formula & symmetry & system & functional & remark & result & lab value \\
\hline
Cd$_3$Zn$_2$Te$_5$ & No. 8 & - & HSE06 & doubtful: the k-mesh, or the interpolation on it, may be too coarse & calculated band gap 1.71 eV & Zn0.40Cd0.60Te (alloy, F-43m): band gap 1.84 eV (film, 4.5 K, exciton photoluminescence plus binding energy) \\
KBe$_4$As$_3$ & No. 123 & - & PBEsol+D3 & - & calculated minimum vertical band gap 0.779 eV & - \\
Ge$_4$STe$_3$ & No. 160 & - & OFR2 & - & calculated band gap 0.17 eV & - \\
BaLaFeSnO$_6$ & No. 7 & on the lattice of SrLaFeSnO6 & r²SCAN & - & θ$_D$ from elastic constants 480.1 K & - \\
CuSiPS & R3m & - & RPA@r²SCAN & - & formation enthalpy -0.45 eV/atom & - \\
Zr$_4$Pt$_4$SiGe$_3$ & No. 6 & - & PET-OMAD-S (machine-learned potential) & - & bulk modulus B$_0$ 168 GPa & - \\
VCr2CoRh4 & I4/mmm & - & GGA-PBEsol & doubtful & unit-cell edge length a 5.281 Å; lattice parameter c 7.197 Å; volumetric mass density 10.35 g/cm^3; nearest-neighbor distance averaged over all atoms 2.593 Å; distance from rhodium to the closest atom in its first coordination shell 2.593 Å; largest Rh–ligand distance in the first coordination shell 2.641 Å & - \\
L12 PtCo$_3$ & - & -2.4% biaxial strain in the (110) plane, other dimensions held & TM & - & magnetic moment per atom 1.39 μ_B/atom & - \\
Ni6InGaN & P4/nmm & - & PET-OMat-S (machine-learned potential) & - & polycrystalline shear wave velocity 2.463 km/s; θ$_D$ from elastic constants 365.2 K & - \\
C20H18 & C2 & +1.2% biaxial strain in the (001) plane & rVV10 & - & m$_e$* 3.38 mₑ & - \\
VSe & No. 63 & - & SCAN & - & largest on-site spin moment 2.487 Bohr magnetons & - \\
SrCaS$_2$O$_8$ & No. 148 & - & r²SCAN+rVV10 & doubtful: it includes the strain energy of another functional's geometry & formation enthalpy -2.48 eV/atom & - \\
Ga$_3$AlBSb$_5$ & No. 160 & - & PET-OMAD-S (machine-learned potential) & - & isotropic shear modulus μ (Hill approximation) 28.84 GPa; Hill-averaged Young's modulus 73.67 GPa; stiffness matrix element C11 95.03 GPa; stiffness matrix element C12 34.92 GPa; stiffness matrix element C13 30.77 GPa; stiffness matrix element C33 114.5 GPa & - \\
V$_6$Ni$_3$Pt & No. 38 & at 8 GPa & r²SCAN & - & largest Pt–ligand distance in the first coordination shell 2.649 Å; ΔV/V -3.259 % & - \\
Be2Zn3S5 & R3m & +1.2% uniaxial strain along [0001] & r²SCAN & - & strain energy 1.192 meV per atom; uniaxial stress σ (positive in tension) 1.875 GPa & - \\
Hg$_2$Be$_3$Se$_3$Te$_2$ & No. 8 & -1% uniaxial strain along [010] & SevenNet-0 (machine-learned potential) & - & average volume per atom 24.0 Å³/atom & - \\
wolframite-type MgWO$_4$ & No. 13 & +1% biaxial strain in the (001) plane & GGA-PBEsol & - & calculated minimum vertical band gap 3.389 eV & unstrained MgWO4 (wolframite, monoclinic, P2/c): band gap 4.06 eV \\
NbCo2Ag & P4/mmm & P4/mmm order with 33% unlike pairs & GGA-PBEsol & - & DOS within ~0.4 eV of E$_F$ 0.709 states/eV per atom; total-energy difference E − E(ordered Fm-3m) -39.16 meV per atom & - \\
BaCo2Ge & P63/mmc & at 6 GPa & LDA & doubtful & average volume per atom 18.0 Å³/atom & - \\
Cr$_2$GaC MAX phase & - & +2% uniaxial strain along [0001] & TM & - & average volume per atom 10.9 Å³/atom & - \\
ZrAgAl & No. 189 & - & WC & doubtful: it includes the strain energy of another functional's geometry & formation enthalpy -0.29 eV/atom & - \\
Ga2Al4N3P3 & P3m1 & - & rev-vdW-DF2 & - & formation enthalpy -0.66 eV/atom & - \\
C4H6N4O3S2 & P-1 & -1% biaxial strain in the (100) plane & rVV10 & - & m$_e$* 2.85 mₑ & - \\
Mn$_4$Co$_8$ZnIn$_3$ & No. 221 & +1% biaxial strain in the (110) plane & r²SCAN & - & DOS within ~0.4 eV of E$_F$ 0.903 states/eV per atom; spin polarization near E$_F$ -47.79 %; largest on-site spin moment 3.629 Bohr magnetons & - \\
pyrochlore Y$_2$V$_2$O$_7$ & - & at 4.5 GPa & GGA-PBEsol & - & magnetic moment per atom 0.18 μ_B/atom & - \\
Zn$_5$CdGeO$_8$ & No. 71 & - & PBEsol+D3(BJ) & doubtful & hole conductivity effective mass (directional harmonic mean) 0.751 mₑ & - \\
Pb$_4$Zn$_3$S$_7$ & No. 160 & - & rMS-RPBEl & doubtful: it includes the strain energy of another functional's geometry & formation enthalpy -0.31 eV/atom & - \\
Nb$_2$Mo$_5$ & No. 12 & - & MACE-MPA-0 (machine-learned potential) & - & formation enthalpy -0.09 eV/atom & - \\
SrAuAs & No. 194 & - & PET-OMat-S (machine-learned potential) & - & isotropic shear modulus μ (Hill approximation) 30.12 GPa; Hill-averaged Young's modulus 76.63 GPa; stiffness matrix element C11 126.6 GPa; stiffness matrix element C12 53.56 GPa; stiffness matrix element C13 27.97 GPa; stiffness matrix element C33 67.27 GPa & - \\
MnNi$_5$ & No. 189 & -0.75% biaxial strain in the (0001) plane & r²SCAN & - & average volume per atom 10.9 Å³/atom & - \\
TaFe$_3$ & No. 221 & - & LDA & - & DOS within ~0.2 eV of E$_F$ 1.107 states/eV per atom; ⟨v$_F$⟩ 3.417 10⁵ m/s; spin polarization near E$_F$ -37.54 %; isotropic shear modulus μ (Hill approximation) 104.8 GPa; Hill-averaged Young's modulus 279.7 GPa; stiffness matrix element C11 355.7 GPa & - \\
Bi$_2$SbS$_2$ & No. 12 & - & HSE06 & - & calculated minimum vertical band gap 0.794 eV & - \\